DFT results

Compound; Space group; Case; Method; Remark; Result; experimental value
tetragonal La2ScAlO6; P4/mbm; -; LAK; doubtful: it includes the strain energy of another functional's geometry; energy difference ΔE with respect to the I4/m ordered configuration 17.80 meV atom⁻¹; -
NiAs-type NiS; -; +2.4% biaxial strain in the (0001) plane; MACE-MPA-0 (machine-learned potential); -; "ΔE vs. the undeformed cell 9.288 meV atom⁻¹; average in-plane normal stress (+ tensile, − compressive) 4.514 GPa"; -
Mo6SnS8 Chevrel phase; -; +1.6% uniaxial strain along [0001]; GFN1-xTB (tight binding); -; "DOS near EF (about ±0.4 eV) 0.599 states/eV per atom; ΔE vs. the undeformed cell 2.423 meV atom⁻¹; axial stress under uniaxial loading (tensile positive) 2.599 GPa"; -
cubic Mg2AuSn; F-43m; -; r²SCAN; -; "DOS near EF (about ±0.2 eV) 0.466 states/eV per atom; Fermi velocity averaged over the Fermi surface 10.03 10⁵ m/s"; -
rhombohedral VAlO3; R3c; spins ferromagnetic; PBE; doubtful; "DOS near EF (about ±0.4 eV) 0.546 states/eV per atom; spin polarization near the Fermi level 100 %"; -
Gd3Rh9Sn3Si2; P-62m; -; PBE+U; -; formation energy -0.83 eV per atom; -
GaSe; -; ultrathin sheet; HSE06; -; calculated bandgap 2.91 eV; -
orthorhombic TiMoVN3; Imm2; at 3 GPa; r²SCAN; -; "cell parameter a 2.944 Å; cell length b 4.203 Å; lattice parameter c 9.091 Å; ρ_calc 6.990 g/cm3; mean nearest-neighbor separation 2.061 Å; shortest Ti nearest-neighbour distance 2.054 Å"; -
4H-SiC; -; started as P63mc; PBEsol+D3(BJ); -; formation energy -0.29 eV per atom; formation enthalpy -66.6 kJ/mol (4H)
tetragonal Y2ScInN4; I4/mmm; -; PBEsol; -; atomic volume 13.3 Å³ per atom; -
orthorhombic K2Zn3P2Br2; Ima2; -; PBE; -; atomic volume 28.3 Å³ per atom; -
fluorite-type Al2Pt; Fm-3m; -; PBEsol; -; "ρ_calc 8.037 g/cm3; mean nearest-neighbor separation 2.557 Å; cell parameter a 5.904 Å; ⟨d⟩ from the Pt site to its 8 NNs 2.557 Å"; density 7.963 g/cm³ (X-ray), a = 5.923 Å (polycrystal, XRD)
tetragonal CdZnS2; P-4m2; at 4.5 GPa; r²SCAN; -; "lowest zone-center optical phonon frequency (negative if imaginary) 62.32 cm^-1; one-third of the trace of the high-frequency dielectric tensor 5.499; static refractive index n(0) averaged over directions 2.345"; -
orthorhombic Fe2CoPdNi4; Pmmm; -; PBEsol; -; "DOS near EF (about ±0.2 eV) 0.682 states/eV per atom; spin polarization near the Fermi level -56.82 %; largest local spin magnetic moment μ_spin 2.838 Bohr magnetons"; -
trigonal W4S3Se5; P3m1; -; PBE+D3(BJ); -; "cell parameter a 3.229 Å; lattice parameter c 25.04 Å; ρ_calc 9.008 g/cm3; mean nearest-neighbor separation 2.472 Å; shortest W nearest-neighbour distance 2.415 Å; first-shell W bond distance (max.) 2.533 Å"; -
orthorhombic Sb2Te3; Pnma; +1% biaxial strain in the (100) plane; PBE+D3(BJ); -; calculated lowest direct band-gap energy E_dir 0.401 eV; -